| crystal | space group | case | theory | remark | result | measured |
|---|---|---|---|---|---|---|
| Ta₂Ru₃Al | P4/mmm | - | MACE-MPA-0 (machine-learned potential) | - | wavenumber of the lowest-lying optical phonon at the Brillouin zone centre (negative if imaginary) 83.66 cm⁻¹ | - |
| Cd₄Sn₂Se₃S₅ | Pm | - | DFT-r2SCAN | - | ΔHf -0.62 eV atom⁻¹ | - |
| Cd₄S₃Se | R3m | neutral Cd vacancy (site 1 of 8), supercell of 48 atoms | DFT-r2SCAN | - | average outward relaxation of the first-neighbor shell around the defect -0.070 angstrom; max. displacement of host atoms 0.148 angstrom | - |
| Hf₆MnZn₅ | Immm | - | SevenNet-l3i5 (machine-learned potential) | without LO-TO splitting | ω_max(Γ) 180 cm⁻¹ | - |
| BaSnS₃ (001) surface | Pnma | 7.3 Å thick film | DFT-HSE06 | - | average nearest-neighbor distance 2.615 angstrom; extent of the slab's atomic coordinates along the surface normal 5.992 angstrom; shortest nearest-neighbor distance 2.408 angstrom | - |
| URhSn | P6̄2m | neutral Sn vacancy, supercell of 27 atoms | DFT-PBEsol | - | average outward relaxation of the first-neighbor shell around the defect 0.013 angstrom; max. displacement of host atoms 0.215 angstrom | - |
| PbBi₂S₄ | R3̄m | - | r²SCAN+rVV10 | - | hole effective mass mh* harmonically averaged over directions 0.694 m0 | - |
| TaMo₂C | - | (112̄0)-oriented film, ≈8-Å-thick layer with the outermost Mo substituted by V, indices in the ordered crystal's lattice basis | DFT-r2SCAN | - | net magnetization 0.27 Bohr magnetons per atom | - |
| Ti₆V₂FePt₃N₃ | C2/m | - | MACE-MPA-0 (machine-learned potential) | - | atomic volume 12.9 A^3/atom | - |
| Pt₂NiCu₅ | Pbam | neutral Cu vacancy (site 2 of 3), relative to the pure elements, supercell of 32 atoms | DFT-PBEsol | - | formation energy 1.47 eV | - |
| K₃CuC₄N₄ | R3c | neutral N vacancy (site 1 of 2), supercell of 24 atoms | r²SCAN+rVV10 | - | net spin magnetic moment per cell 3 μB; largest on-site spin moment 1.654 μB | - |
| LaTaSi₃ | - | (112̄0)-oriented film, ≈9-Å-thick layer with the outermost Si substituted by Ge, indices in the ordered crystal's lattice basis | DFT-HSE06 | - | computed band gap 0.00 eV | - |
| MoPd₂ | R3̄m | - | LDA (VWN) | - | N(E) within ~0.2 eV of EF 1.083 states/eV per atom; ⟨vF⟩ 4.120 10⁵ m/s | - |
| YFBr2 | P63/mmc | sheet, 3 layers | HSE12s | - | E_vac − E_CBM 3.21 eV | - |
| CaHg₂ (112̄0) surface | P6/mmm | 7.3 Å thick film | DFT-HSE06 | doubtful: it includes the strain energy of another functional's geometry | surface energy 0.72 J/m^2 | - |
| SrNiSn₃ | I4mm | - | PET-OMat-S (machine-learned potential) | - | atomic volume 25.1 A^3/atom | volume 24.44 Å³/atom (diffraction) |